Simulation summary

- oldhamite (calcium sulfide), at 1 GPa: PET-OMAD-S (machine-learned potential) (remark: without LO-TO splitting) highest Γ-point phonon frequency 237 cm-1 [observed: CaS (Fm-3m) at ambient pressure: highest zone-centre phonon = 232 cm⁻¹ (infrared spectroscopy)]
- palladium in Fm-3m, cubic, at 6 GPa: r2SCAN meta-GGA intrinsic resistivity at 300 K 8 uOhm cm [observed: Pd (Fm-3m) at ambient pressure: resistivity = 10.8 μΩ cm (293 K)]